Simulation summary

Formula & Space group & System & Method & Remark & Computed E_gap [eV] & experiment \\
\hline
TiOsAs & P31m & on the lattice of TiOsP & DFT-PBEsol & - & 0.00 & - \\
LaLuO3 & P3m1 & - & TPSS & - & 4.25 & LaLuO3 (perovskite, Pnma): optical gap = 5.6 eV \\
CoZn5O6 & Cm & - & DFT-r2SCAN & not the ground state; doubtful: so small a gap may close between the k-points & 0.04 & - \\
Nb4TiCN4 & R3m & at 5 GPa & DFT-r2SCAN & - & 0.00 & - \\
Ga2S2Se & Imm2 & +2.4% biaxial strain in the (100) plane, other dimensions held & GW (G0W0@PBE) & - & 1.55 & - \\
Ti3AlN & Pm-3m & -0.75% biaxial strain in the (001) plane & DFT-r2SCAN & - & 0.00 & - \\
NaFeO2 & R-3m & +1.6% uniaxial strain along [0001], other dimensions held & DFT-PBEsol & - & 0.00 & - \\
BN & P-6m2 & - & GW (G0W0@PBE) & - & 5.76 & optical gap = 6.04 eV (deep-UV cryogenic micro-photoluminescence of the exciton) \\